DFT results

## Ta$_4$Co$_2$N (space group #227)
r2SCAN meta-GGA results
atomic volume: 13.8 Å³/atom

## Ba$_4$PtSi$_3$ (space group #25)
r2SCAN meta-GGA results
atomic volume: 31.7 Å³/atom

## Ga$_2$TeSe$_2$ (space group #9)
r2SCAN+rVV10 results
atomic volume: 26.6 Å³/atom
measured: Ga2TeSe2 (I41md): volume = 28.26 Å³/atom (diffraction)

## TiAg9 (space group C2/m)
r2SCAN meta-GGA results
atomic volume: 17.2 Å³/atom